Benchmark for spinel-type K2Zn(CN)4

Density
- calculated, r2SCAN meta-GGA: 1.68 g/cm³
- measured: 1.673 g/cm³ (pycnometry)

Formation energy
- calculated, vdW-DF3-opt2: -0.164 eV/atom
- calculated, HSE06+D3: -0.13 eV/atom
- calculated, GGA-PBEsol: -0.079 eV/atom
- calculated, B3LYP: -0.273 eV/atom
- calculated, GGA-PBE: -0.137 eV/atom
- calculated, r2SCAN meta-GGA: -0.205 eV/atom
- calculated, HSEsol: -0.105 eV/atom
- calculated, RPBE: -0.16 eV/atom
- calculated, vdW-DF2: -0.345 eV/atom
- calculated, HSE06 hybrid DFT: -0.14 eV/atom
- calculated, DFT-LDA: -0.103 eV/atom
- calculated, revPBE+D3: -0.112 eV/atom
- calculated, PBE0: -0.148 eV/atom
- calculated, r2SCAN0: -0.203 eV/atom
- measured: -100 kJ/mol, or -0.09422 eV/atom (formation enthalpy, 298 K)

Volume
- calculated, HSE06+D3: 21.91 Å³/atom
- calculated, rVV10: 21.87 Å³/atom
- calculated, r2SCANh: 22.25 Å³/atom
- calculated, optB88-vdW: 21.95 Å³/atom
- calculated, vdW-DF2: 22.92 Å³/atom
- calculated, vdW-DF-cx: 22.47 Å³/atom
- calculated, optB86b-vdW: 22.07 Å³/atom
- calculated, vdW-DF3-opt2: 21.86 Å³/atom
- calculated, GGA-PBEsol: 22.01 Å³/atom
- calculated, PBE0: 22.88 Å³/atom
- calculated, HSE06 hybrid DFT: 22.93 Å³/atom
- calculated, DFT-LDA: 20.35 Å³/atom
- calculated, GGA-PBE: 23.21 Å³/atom
- calculated, r2SCAN meta-GGA: 22.23 Å³/atom
- measured: 22.41 Å³/atom (diffraction)

Lattice constant a
- calculated, r2SCAN+D3: 12.43 Å
- calculated, GGA-PBE: 12.69 Å
- calculated, HSEsol: 12.46 Å
- calculated, HSE06 hybrid DFT: 12.64 Å
- calculated, r2SCAN+D4: 12.46 Å
- calculated, PBE0: 12.63 Å
- calculated, GGA-PBEsol: 12.47 Å
- calculated, B3LYP: 12.72 Å
- calculated, r2SCAN meta-GGA: 12.51 Å
- calculated, DFT-LDA: 12.14 Å
- calculated, vdW-DF-cx: 12.55 Å
- calculated, revPBE: 12.97 Å
- calculated, optB86b-vdW: 12.48 Å
- calculated, PBE+D3: 12.52 Å
- measured: 12.54 Å (spinel)
- measured: 12.57 Å (H1_1 (spinel type), diffraction)
- measured: 12.529 Å
- measured: 12.565 Å (spinel)